beta-tin selenide, under uniaxial strain of -1% in the [001] direction by r2SCAN+rVV10 → volume per atom 26.4 Å³/atom [measured: unstrained SnSe (Fm-3m): volume 27.27 Å³/atom (diffraction)]
Zr5Mo2 (I4/mmm) by r2SCAN → volume per atom 20.9 Å³/atom
MgPt5Sn (P4/mmm) by PBEsol → volume per atom 16.7 Å³/atom
Ag3Te6BrCl2 (P1), at 3 GPa by PBEsol → volume per atom 25.2 Å³/atom
Co2Pd3Pt3 (Fmmm) by HSE06 (remark: not the ground state; doubtful) → volume per atom 14.6 Å³/atom
GaTlF6 (R-3) by PBEsol → volume per atom 13.5 Å³/atom
PtCo2Ge4 (R-3m) by r2SCAN+rVV10 → volume per atom 14.7 Å³/atom
Cu2CrGeSe4 (I-42m), -3% biaxial strain in the (001) plane by CHGNet 0.3.0 (machine-learned potential) → volume per atom 22.5 Å³/atom
In5P2Bi2Sb (C2), biaxially strained by -0.75% in the (001) plane by PBEsol → volume per atom 31.2 Å³/atom
Hf3Rh2PdAl3 (P-62m), biaxially strained by -2% in the (0001) plane by r2SCAN → volume per atom 16.7 Å³/atom
PtN2 (platinum pernitride) (Pa-3) by LDA → volume per atom 9.0 Å³/atom
HfTaSe3Te (Pm) by rVV10 → volume per atom 25.4 Å³/atom
In5AlN4P2 (P3m1), under uniaxial strain of -1% in the [11-20] direction by r2SCAN → volume per atom 17.6 Å³/atom
Li3MoO3Br3 (R3) by HSE06 → volume per atom 18.0 Å³/atom
HfTi2Mo2N5 (R-3m) by PET-OMat-S (machine-learned potential) → volume per atom 10.2 Å³/atom
Au2GaTe3 (Cc) by r2SCAN → volume per atom 29.9 Å³/atom